DFT results

Formula; Symmetry; System; Functional; Remark; Result; lab value
C3H6N8O; No. 14; -; r2SCANh; -; theoretical energy gap 4.20 eV; -
chalcopyrite CdSnAs2; I-42d; +3% biaxial strain in the (001) plane, other dimensions held; PBEsol; -; theoretical energy gap 0.00 eV; unstrained CdSnAs2 (chalcopyrite, I-42d): band gap = 0.26 eV (298 K)
ordered PbTe0.5S0.5; No. 123; -; LDA; -; volume per atom 28.6 Å³/atom; -
CuCo9WTi; No. 160; -; PBEsol; -; net spin moment 0.75 μB per atom; -
BaPb4Se5; Immm; -; r²SCAN; -; formation energy per atom -1.01 eV atom⁻¹; -
C6H8N8O8; No. 12; under an applied pressure of 4.5 GPa; rVV10; -; volume per atom 8.3 Å³/atom; C6H8N8O8 (C2/m) at ambient pressure: volume = 9.69 Å³/atom (294 K, diffraction)
V4O9; No. 62; uniaxial strain ε = +0.5% along [010]; HSE06; doubtful: the cell isn't fully relaxed; theoretical energy gap 0.00 eV; -
Al2ZnPt5; No. 65; -; PET-OMat-S (machine-learned potential); -; formation energy per atom -0.78 eV atom⁻¹; -
Sn3TaS3Se5; No. 6; -; r2SCAN+rVV10; -; volume per atom 25.0 Å³/atom; -
La5SbBi4; No. 87; -; HSE06; -; theoretical energy gap 0.00 eV; -
ordered Mg0.4Cd0.4Zn0.2Te; No. 44; -; AK13; -; "hole effective mass mh* harmonically averaged over directions 0.481 m₀; median energy of optical transitions 5.840 eV"; -
Zn2PN3; Cmc21; +2.4% uniaxial strain along [100]; GLLB-SC; doubtful; hole effective mass mh* harmonically averaged over directions 0.944 m₀; -
Ca3SeTe2; P-3m1; -; M06-SX; -; "theoretical lowest direct bandgap 3.512 eV; hole effective mass mh* harmonically averaged over directions 0.367 m₀"; -
Zn3SSeTe; Imm2; -; BLYP+D3(BJ); -; "S-wave velocity of the polycrystalline material 2.142 km/s; Debye temperature from elastic constants 248.4 K"; -
PbCdRb2; No. 63; -; HSE06; -; volume per atom 44.2 Å³/atom; -
Pd5PbGe; P4/mmm; -; HSEsol; -; lowest q = 0 optical phonon frequency ν_opt (minus sign if imaginary) 84.29 cm-1; -
WSe2; No. 187; under an applied pressure of 1.5 GPa; r2SCAN+rVV10; -; theoretical energy gap 1.09 eV; WSe2 (phase not stated) at ambient pressure: band gap = 1.2 eV (layer-type structure)
ordered Cu4Sn0.5Ge0.5; No. 89; -; mBEEF; -; density of electronic states g(E) within roughly 0.2 eV on either side of the Fermi level 0.246 states/eV per atom; -
BiIn2Ni2Pd2Sb; No. 6; -; r²SCAN; -; "calculated density 9.575 g/cc; mean nearest-neighbour distance 2.650 angstrom; unit cell dimension a 5.313 angstrom; lattice parameter b 4.085 angstrom; unit-cell parameter c 7.117 angstrom; lattice angle β of the conventional cell 90.49 degrees"; -
ordered Rb1.5K0.5MgPb; No. 6; -; PET-OMAD-S (machine-learned potential); -; "VRH shear modulus G 6.12 GPa; Young's modulus (Voigt–Reuss–Hill average) 15.17 GPa; ν_VRH 0.238; longitudinal acoustic velocity (polycrystalline average) 2.182 km/s; S-wave velocity of the polycrystalline material 1.279 km/s; Debye temperature from elastic constants 121.4 K"; -
Ti2Cu3; I4/mmm; +0.75% shear strain between [001] and [100]; EAM (force field); -; "E_strain 0.179 meV/atom; shearing stress (τ) 0.604 GPa"; -
beta-PbO; Pbcm; +2% uniaxial strain along [010], other dimensions held; HSE06; -; "theoretical lowest direct bandgap 3.291 eV; median energy of optical transitions 6.206 eV"; unstrained PbO (P4/nmm): smallest direct gap = 2.84 eV (300 K, optical absorption)
Cd2HgSSe2; No. 44; -; BEEF-vdW; -; formation energy per atom -0.44 eV atom⁻¹; -
rock-salt InAs; No. 225; -; r2SCAN+rVV10; -; "density of electronic states g(E) within roughly 0.2 eV on either side of the Fermi level 0.535 states/eV per atom; mean Fermi speed 8.069 10⁵ m/s"; -